Computed values

According to r²SCAN, orthorhombic CuCoSnSe₄ (Imma, no. 74) ((001) in-plane biaxial strain of +3%) has a volume of 22 Å³ per atom.
When PdSe (P42/mbc) is measured, the volume is 19.50 Å³/atom (153 K, diffraction). According to MACE-MPA-0 (machine-learned potential), hexagonal palladium(II) selenide (P6₃/mmc, no. 194) has a volume of 19 Å³ per atom.